Formula, Symmetry, System, measured, Theory, Remark, Highest zone-center phonon [cm-1]
AgCo₂Ru, P3m1, at 9 GPa, -, r2SCAN meta-GGA, without LO-TO splitting, 326
AlGa₃P₂Sb₂, P3m1, -1% uniaxial strain along [11-20], -, DFT (PBEsol), without LO-TO splitting, 418
TlMgAlCl6, P312, -, -, PET-OMat-S (machine-learned potential), without LO-TO splitting, 364
Pd₂MgCaO₆, Amm2, -, -, r2SCAN meta-GGA, without LO-TO splitting, 685
Mo₃Co, Immm, -0.5% uniaxial strain along [001], -, EAM (force field), without LO-TO splitting, 271
Sr2RuTlO6, Fm-3m, -, -, SevenNet-0 (machine-learned potential), not the ground state; without LO-TO splitting, 716
AgV2Ga4, I4/mmm, -, -, PET-OMAD-S (machine-learned potential), without LO-TO splitting, 281
SnI₃, C2/m, -, -, DFT-LDA, without LO-TO splitting, 208
HgZr₂N, Cmcm, -, -, r2SCAN meta-GGA, without LO-TO splitting, 524
In₅N₄P, R3m, at 5 GPa, -, SevenNet-l3i5 (machine-learned potential), without LO-TO splitting, 561
AlTi₃Co₄, Im3̄m, -, -, PET-OMat-S (machine-learned potential), without LO-TO splitting, 319
Pb₂MgS₃, P3m1, -, -, DFT (PBEsol), without LO-TO splitting, 356
hexagonal molybdenum(IV) telluride, -, at 3 GPa, MoTe2 (P63/mmc) at ambient pressure: highest zone-centre phonon 290 cm⁻¹ (micro-Raman), rev-vdW-DF2, without LO-TO splitting, 290
NbS, I41md, -, -, HSE03, without LO-TO splitting, 386
NaICl₂, C2/c, +1% biaxial strain in the (001) plane, -, r2SCAN meta-GGA, without LO-TO splitting, 262
LiNa₃H₄S₄, P1, on the lattice of Na3LiH4Se4, -, r2SCAN meta-GGA, without LO-TO splitting, 2658
Mg₂SSe, I4̄2d, -2% biaxial strain in the (001) plane, -, r2SCAN meta-GGA, without LO-TO splitting, 350
ScMgS₂, R3̄m, -, -, PET-OMAD-S (machine-learned potential), without LO-TO splitting, 313
PbGe₈Si₃, P3m1, +1.5% shear strain between [1-100] and [11-20], -, r2SCAN meta-GGA, without LO-TO splitting, 390
Ga₅InP₆, R3, -, -, HSE06 hybrid DFT, without LO-TO splitting, 387
Sr₂CN₂F₂, P3̄m1, "+1% uniaxial strain along [1-100], other dimensions held", -, SevenNet-l3i5 (machine-learned potential), without LO-TO splitting, 2130
Ru₂V, Immm, -0.8% biaxial strain in the (100) plane, -, MACE-MPA-0 (machine-learned potential), without LO-TO splitting, 194
MgZnI2, P63/mmc, on the lattice of MgHgI2, -, r2SCAN meta-GGA, without LO-TO splitting, 291
Bi2SSe2, R-3m, -, -, HSE06+D3, without LO-TO splitting, 232